PBE+U predicts that Cs2RbFeO3 (P213) has a magnetic moment per atom of 0.00 μ_B/atom.

DFT (r2SCAN) predicts that FeNiSi₄ (P4/mmm) has a mean density of states in a window of roughly ±0.2 eV centred on EF of 0.382 states/eV per atom.

DFT-PBE predicts that Dy₄Mn₅Co₃ (P6₃/mmc) has an enthalpy of formation of -0.01 eV/atom.

PET-OMAD-S+D3(BJ) (machine-learned potential) predicts that Ga₆PAs₅ (P3m1) (biaxial ε∥ = -1.2%, (10-10) plane) has a volume of 21.2 Å^3/atom.

PET-MAD-S 1.6+D3(BJ) (machine-learned potential) gives K4Ag2AsBi (Amm2) a lowest Γ-point phonon frequency excluding acoustic modes (imaginary reported as negative) of 56.34 1/cm.

PBE+D3(BJ) predicts that Ga2TeSe (P-6m2) has an elastic modulus C33 of 38.51 GPa, an elastic modulus C44 of 9.61 GPa and a polycrystalline Poisson's ratio ν (Hill average) of 0.246.

DFT-PBEsol predicts that WRuC (R3m) has an enthalpy of formation of 0.16 eV/atom.

DFT (LDA) predicts that ordered Ta₀.₅Nb₀.₅Ru₃ (P4/mmm) (biaxial ε∥ = -1.6%, (001) plane) has a mean density of states in a window of roughly ±0.2 eV centred on EF of 1.095 states/eV per atom and an average in-plane stress (tensile positive) of -7.195 GPa.

HSE06@PBE predicts that BeIBr (Ima2) (-3.6% equibiaxial strain in (001), other strain components zero) has a theoretical direct band gap of 5.253 eV.

r2SCAN0 gives rutile GeO2 (P42/mnm) a theoretical energy band gap of 4.74 eV. Experimentally, GeO2 (P42/mnm) has a band gap of 4.68 eV (rutile, 10 K, optical absorption).

DFT-PBE gives ordered TiHg₀.₅Cd₀.₅ (Fm-3m) a volume of 18.9 Å^3/atom.

MACE-MPA-0+D3(BJ) (machine-learned potential) predicts that CdSc2SnO6 (P-3m1) has a lowest Γ-point phonon frequency excluding acoustic modes (imaginary reported as negative) of 40.63 1/cm.